First-principles data

## ordered Cd0.25Hg0.75Te(11-20) [R3m], t_film = 6.9 Å
DFT-r2SCAN results
VBM depth below vacuum: 5.17 eV

## F3 H1 Mg1 Rb2(100) [Immm], t_film = 6.1 Å
HISS+SOC results
VBM depth below vacuum: 5.70 eV

## lead selenide(10-10) [P63/mmc], t_film = 14.6 Å
DFT-r2SCAN results
VBM depth below vacuum: 4.77 eV

## CaSb2F12 [C2], sheet, 1 layer
HSE06+D3(BJ) results
VBM depth below vacuum: 12.45 eV

## Ca4BiTe2I [I4/mmm], (100) surface, 12.7 Å film
DFT-r2SCAN results
VBM depth below vacuum: 4.23 eV

## CaPb2Te3 (calcium lead telluride) [Immm], (010)-oriented surface, t_film = 6.4 Å
HSE12 results
VBM depth below vacuum: 4.94 eV

## Mg2ZnO3 (magnesium zinc oxide), thin film exposing the (001) face, film thickness ~13 Å, {100}-oriented with respect to the parent cubic axes, Cd in place of the outermost Zn
DFT-HSE06 results
VBM depth below vacuum: 3.63 eV

## gallium monoxide(010) [Immm], t_film = 9.9 Å
SCAN+rVV10 results
VBM depth below vacuum: 5.52 eV

## cubic ceria(111), t_film = 6.2 Å
TASK results
VBM depth below vacuum: 6.28 eV
experimental value: CeO2 (Fm-3m): ionisation energy 7.55 eV (film, (111) face, photoelectron spectroscopy)

## YTaO4 [Pmn21], (100) surface, 7.1 Å film
r2SCAN+rVV10 results
VBM depth below vacuum: 5.82 eV

## BaCaCdAs2 (barium calcium cadmium arsenide) [Cmc21], (010)-oriented surface, t_film = 8.8 Å
r2SCAN+D3(BJ)-ATM results
VBM depth below vacuum: 2.47 eV

## SrCoAsO6 [P312], (11-20) surface, 9.7 Å film
DFT-r2SCAN results
VBM depth below vacuum: 7.13 eV

## strontium orthostannate(110) [Cmce], t_film = 13.0 Å
r2SCAN+D3(BJ) results
VBM depth below vacuum: 5.47 eV

## BeCu2Br4 (beryllium copper bromide) [I-42m], (100)-oriented surface, t_film = 11.2 Å
DFT-HSE06 results
VBM depth below vacuum: 6.90 eV

## ordered CdS0.2Te0.8(010) [Cm], t_film = 9.0 Å
DFT-HSE06 results
VBM depth below vacuum: 5.90 eV

## HfZrSSe3, sheet
DFT-r2SCAN results
VBM depth below vacuum: 6.11 eV

## strontium orthovanadate(100) [C2], t_film = 13.1 Å
DFT-HSE06 results
VBM depth below vacuum: 6.68 eV

## triclinic thallium antimony sulfide(100), t_film = 8.6 Å
DFT (LDA) results
VBM depth below vacuum: 5.27 eV

## La2ZnPtO6 (lanthanum zinc platinum oxide) [R-3], (11-20)-oriented surface, t_film = 11.4 Å
DFT-HSE06 results
VBM depth below vacuum: 6.41 eV

## thallium hexafluorogermanate(110) [Fm-3m], t_film = 6.0 Å
WC results
VBM depth below vacuum: 7.79 eV

## NaLiTe (sodium lithium telluride) [Pnma], (010)-oriented surface, t_film = 9.1 Å
DFT-PBEsol results
VBM depth below vacuum: 4.58 eV

## Ca2PbBr6, neutral Ca vacancy in a sheet, 27-atom cell
DFT (LDA) results
VBM depth below vacuum: 7.12 eV

## Hg1 In4 P4 S1(11-20) [R3m], t_film = 4.2 Å
DFT-HSE06 results
VBM depth below vacuum: 5.95 eV

## Mg1 Pb2 S1 Se2(11-20) [P3m1], t_film = 4.1 Å
DFT-r2SCAN results
VBM depth below vacuum: 5.41 eV

## potassium dithiomolybdate(001) [C2/c], t_film = 4.1 Å
HSEsol+SOC results
VBM depth below vacuum: 6.29 eV

## C1 Si3(11-20) [P-6m2], t_film = 8.5 Å
DFT-PBEsol results
VBM depth below vacuum: 4.73 eV

## ordered Ga0.6Al0.4As(100) [I-4m2], t_film = 6.0 Å
TM results
VBM depth below vacuum: 5.21 eV

## Cd1 F1 O2 Sb1 [P21/m], two-dimensional crystal, 2-layer slab
r2SCAN+D3(BJ) results
VBM depth below vacuum: 6.44 eV

## CsTlO2 [R-3m], (11-20) surface, 7.1 Å film
DFT-HSE06 results
VBM depth below vacuum: 4.91 eV

## CsPdCl3 (cesium palladium chloride) [Ibam], (010)-oriented surface, t_film = 13.6 Å
TASK results
VBM depth below vacuum: 5.73 eV

## Tl2RuCl2Br4 [C2/m], (001) surface, 11.7 Å film
DFT-r2SCAN results
VBM depth below vacuum: 5.91 eV

## Rb2LiAlH6 (rubidium lithium aluminum hydride) [Fm-3m], (110)-oriented surface, t_film = 11.3 Å
TM results
VBM depth below vacuum: 4.40 eV